DFT results

* Al₃Cu₂PdSc₂Zr (space group #38): GGA-PBEsol (remark: without LO-TO splitting) maximum zone-center phonon frequency (no LO-TO splitting) 328 cm^-1
* BaCd₄La (space group #216): PET-OMat-S (machine-learned potential) (remark: without LO-TO splitting) maximum zone-center phonon frequency (no LO-TO splitting) 132 cm^-1
* AgAlHg₂S₄ (space group #121): r²SCAN (remark: without LO-TO splitting) maximum zone-center phonon frequency (no LO-TO splitting) 425 cm^-1
* Ca2AuO2Br (space group R-3m): GGA-PBEsol (remark: without LO-TO splitting) maximum zone-center phonon frequency (no LO-TO splitting) 600 cm^-1
* Al₃Pd₂Y (space group #191), +3% biaxial strain parallel to (101̄0): GGA-PBEsol (remark: without LO-TO splitting) maximum zone-center phonon frequency (no LO-TO splitting) 450 cm^-1
* Hf2CdC (space group R3m): r²SCAN (remark: without LO-TO splitting) maximum zone-center phonon frequency (no LO-TO splitting) 597 cm^-1
* Be₃Se₅TeZn₃ (space group #156): GGA-PBEsol (remark: without LO-TO splitting) maximum zone-center phonon frequency (no LO-TO splitting) 538 cm^-1
* InGa3As2Sb2 (space group Amm2): PET-OMAD-S (machine-learned potential) (remark: without LO-TO splitting) maximum zone-center phonon frequency (no LO-TO splitting) 227 cm^-1
* MgZnPb2Br8 (space group C2/m), -4.5% uniaxial strain along [010], other dimensions held: PET-MAD-S 1.6+D3(BJ) (machine-learned potential) (remark: without LO-TO splitting) maximum zone-center phonon frequency (no LO-TO splitting) 253 cm^-1
* KCuS (space group Cmcm): r²SCAN+D3(BJ)-ATM (remark: without LO-TO splitting) maximum zone-center phonon frequency (no LO-TO splitting) 424 cm^-1
* Ag3AuSe2 (space group R32), +2% uniaxial strain along [11-20]: GGA-PBEsol (remark: without LO-TO splitting) maximum zone-center phonon frequency (no LO-TO splitting) 201 cm^-1
* Hf₂InTi (space group #123): r²SCAN (remark: without LO-TO splitting) maximum zone-center phonon frequency (no LO-TO splitting) 241 cm^-1
* SSeZn₂ (space group #115), at 1.5 gigapascals: LDA (remark: without LO-TO splitting) maximum zone-center phonon frequency (no LO-TO splitting) 332 cm^-1
* BrCl₂Rb (space group #166): HISS (remark: without LO-TO splitting) maximum zone-center phonon frequency (no LO-TO splitting) 292 cm^-1
* CsSbZn (space group #160): LDA (remark: without LO-TO splitting) maximum zone-center phonon frequency (no LO-TO splitting) 212 cm^-1
* SbY₂ (space group #129): HSE (remark: without LO-TO splitting) maximum zone-center phonon frequency (no LO-TO splitting) 195 cm^-1
* Ag₂BaSe₂ (space group #164), in the SrAg₂Se₂ lattice: vdW-DF2 (remark: without LO-TO splitting) maximum zone-center phonon frequency (no LO-TO splitting) 152 cm^-1
* InGa2TeSe2 (space group P3m1), +3.6% biaxial strain in the (0001) plane: rVV10 (remark: without LO-TO splitting) maximum zone-center phonon frequency (no LO-TO splitting) 253 cm^-1
* HfTi5Mo2Ga4 (space group C2/m), +0.8% biaxial strain in the (001) plane: r²SCAN (remark: without LO-TO splitting) maximum zone-center phonon frequency (no LO-TO splitting) 297 cm^-1
* Hg₅Pb₃S₆Se₂ (space group #156), in the Cd₃Hg₅S₆Se₂ lattice: GGA-PBEsol (remark: without LO-TO splitting) maximum zone-center phonon frequency (no LO-TO splitting) 306 cm^-1
* Cd₂MgS₃ (space group #71), +3% shear, axes [010] and [001]: GGA-PBEsol (remark: without LO-TO splitting) maximum zone-center phonon frequency (no LO-TO splitting) 257 cm^-1
* Pd₂Tl₃ (space group #164), -1.6% biaxial strain parallel to (101̄0): PET-OMat-S (machine-learned potential) (remark: without LO-TO splitting) maximum zone-center phonon frequency (no LO-TO splitting) 148 cm^-1
* Ag₂HgSSe₃Sn (space group #8): GGA-PBEsol (remark: without LO-TO splitting) maximum zone-center phonon frequency (no LO-TO splitting) 304 cm^-1
* F₆RbTa (space group #225), uniaxial strain ε = +2% along [111]: r²SCAN (remark: without LO-TO splitting) maximum zone-center phonon frequency (no LO-TO splitting) 692 cm^-1
* BiNaZn (space group #186): GGA-PBEsol (remark: without LO-TO splitting) maximum zone-center phonon frequency (no LO-TO splitting) 176 cm^-1
* Al₄As₂InP₃ (space group #44), -2.4% biaxial strain parallel to (001): GFN1-xTB (tight binding) (remark: without LO-TO splitting) maximum zone-center phonon frequency (no LO-TO splitting) 430 cm^-1
* GaRhF6 (space group R-3): r²SCAN (remark: without LO-TO splitting) maximum zone-center phonon frequency (no LO-TO splitting) 637 cm^-1
* Au₂BaGaGe (space group #119): r²SCAN (remark: without LO-TO splitting) maximum zone-center phonon frequency (no LO-TO splitting) 168 cm^-1
* BrC₃N (space group #11), at 1 gigapascals: PBEsol+D3 (remark: without LO-TO splitting) maximum zone-center phonon frequency (no LO-TO splitting) 2270 cm^-1
* PMCA Cu₂S₄SnZn, -3.6% equibiaxial strain in (001), other strain components zero: GGA-PBEsol (remark: without LO-TO splitting) maximum zone-center phonon frequency (no LO-TO splitting) 361 cm^-1 [measured: unstrained Cu2S4SnZn (I-4): highest zone-centre phonon = 352 cm⁻¹ (single crystal, polarised Raman scattering)]
* BiCuSSi (space group #160): r²SCAN (remark: without LO-TO splitting) maximum zone-center phonon frequency (no LO-TO splitting) 520 cm^-1
* CdK₂Se₄Si (space group #121): GGA-PBEsol (remark: without LO-TO splitting) maximum zone-center phonon frequency (no LO-TO splitting) 395 cm^-1